Computed values

Calculations on GaS (space group P63/mmc) (started as NiAs type) with DFT-PBE (remark: doubtful: it includes the strain energy of another functional's geometry) yield an energy difference ΔE with respect to the P63/mmc phase of 311.3 meV atom⁻¹.
With optB88-vdW, we obtain for CuNiRh2 (space group Cm) (+1.5% uniaxial strain along [100]) a D(E) averaged from about 0.2 eV below to about 0.2 eV above E_F of 1.440 states/eV per atom and an average band velocity magnitude at E_F of 2.136 10⁵ m/s.
With PET-OMat-S (machine-learned potential), we obtain for C2CrTi (space group R-3m) a lowest zone-center optical phonon frequency (negative if imaginary) of 138.0 cm^-1.
With DFT-PBE, we obtain for Zn2SSe (space group P3m1) (-1% uniaxial strain along [11-20]) (remark: without LO-TO splitting) a highest optical phonon frequency at Γ of 286 cm^-1.
Calculations on Cs2Ge2Cl3I3 (space group P-4m2) with DFT-PBE yield an orientationally averaged effective hole mass (harmonic average) of 0.046 m_0.
With DFT (LDA), we obtain for InP (space group P63mc) (at 10 GPa) a volume per atom of 22.2 Å³/atom. When InP (F-43m) at ambient pressure is measured, the volume is 25.03 Å³/atom (diffraction).
Calculations on Cs2K3NaO2Te (space group P-4m2) with MACE-MPA-0 (machine-learned potential) yield a bulk modulus B of 17 GPa.
With WC, we obtain for Ni2Pd (space group I4/mmm) (spins alternating (110) planes) a largest on-site spin moment of 0.230 μB.
Calculations on ordered In0.25Sc0.75N (space group Pmm2) (+2% biaxial strain in the (001) plane) with MACE-MPA-0+D3(BJ) (machine-learned potential) yield a volume per atom of 13.7 Å³/atom.
Calculations on B1-MoN (space group Fm-3m) with DFT-PBE yield a D(E) averaged from about 0.2 eV below to about 0.2 eV above E_F of 0.861 states/eV per atom and an average band velocity magnitude at E_F of 5.909 10⁵ m/s.
With PET-OMat-S+D3(BJ) (machine-learned potential), we obtain for Cu2S2Se2W (space group Fmm2) (+0.8% uniaxial strain along [010]) a volume per atom of 21.5 Å³/atom.
Calculations on Sr2CuWSe6 (space group Fm-3m) with DFT-PBE yield a theoretical density of 5.907 g/cm³, a mean nearest-neighbour (NN) spacing of 2.709 Å, a unit-cell edge length a of 10.03 Å and a mean distance between the selenium site and the 2 closest atoms of 2.507 Å.
Calculations on CN4Zr5 (space group C2/m) (+2% biaxial strain in the (001) plane) with DFT-PBE yield a volume per atom of 12.8 Å³/atom.
Calculations on Bi2O8SbTa (space group Cmmm) with SCAN (remark: doubtful: it includes the strain energy of another functional's geometry) yield an energy relative to the Immm ordering of 0.163 meV atom⁻¹.
Calculations on Ba2ScSbS6 (space group Fm-3m) with DFT (LDA) yield a D(E) averaged from about 0.2 eV below to about 0.2 eV above E_F of 0.260 states/eV per atom.
With PET-MAD-S 1.6 (machine-learned potential), we obtain for ordered Hf0.75Zr0.25O2 (space group I-42m) a volume per atom of 11.2 Å³/atom.
Calculations on HfSi3O8 (space group Immm) with DFT-r2SCAN yield a calculated band-gap energy of 4.29 eV.
With DFT-PBEsol, we obtain for CdZnS2 (space group P63mc) an electron effective mass of 0.14 m_0.
Calculations on N2NbV (space group P6_3/mmc) with DFT-PBE yield a formation energy of -1.01 eV per atom.
With GLLB-SC, we obtain for AsS3Tl3 (space group R3m) (at 0.5 GPa) a calculated lowest direct band-gap energy E_dir of 1.602 eV.
Calculations on SiTaTi (space group Pnma) with DFT-PBEsol yield a theoretical density of 8.935 g/cm³, a mean nearest-neighbour (NN) spacing of 2.567 Å, a unit-cell edge length a of 6.711 Å, a b lattice parameter of 3.420 Å, a cell parameter along the c axis of 8.319 Å and a mean distance between the titanium site and the 9 closest atoms of 2.819 Å.
Calculations on GeIn2O7Si (space group Cm) (-3% biaxial strain in the (001) plane, other dimensions held) with PBE+D3 yield an electron effective mass of 0.31 m_0.
With DFT-PBEsol, we obtain for Hg4S2SeTe (space group P3m1) (remark: without LO-TO splitting) a highest optical phonon frequency at Γ of 255 cm^-1.
Calculations on zinc-blende AlAs (space group F-43m) (+1.5% uniaxial strain along [001]) with DFT-PBE yield a volume per atom of 23.7 Å³/atom. As measured, unstrained AlAs (F-43m) has a volume of 22.67 Å³/atom (diffraction).
Calculations on MoReS2Te2 (space group P3m1) with PBE+D3(BJ) yield a ρλ product along [001] of 336.5 10⁻¹⁶ Ω m².
Calculations on a 2D sheet of Te2V with DFT-PBE yield a work function of 4.57 eV.
Calculations on Nd2PtO4 (space group Fmmm) with DFT-PBEsol yield a formation energy of -2.10 eV per atom.
With EAM (force field), we obtain for CoNiPt (space group P3m1) a volume per atom of 12.2 Å³/atom.
With r2SCANh, we obtain for CrSiTe3 (space group R-3) a largest on-site spin moment of 3.394 μB. Measurements on it find an ordered moment of 2.8 μB (rhombohedral van der Waals layered, single crystal, for Cr, 2 K, isothermal magnetization).
Calculations on AlC2Nb (space group P3m1) with PET-OMat-S (machine-learned potential) yield a volume per atom of 12.2 Å³/atom.
With PET-OMAD-S (machine-learned potential), we obtain for CPTa2 (space group P6_3/mmc) a lowest zone-center optical phonon frequency (negative if imaginary) of 89.84 cm^-1.
With SevenNet-0+D3(BJ) (machine-learned potential), we obtain for Br4GaLi (space group Cmmm) a formation energy of -1.21 eV per atom.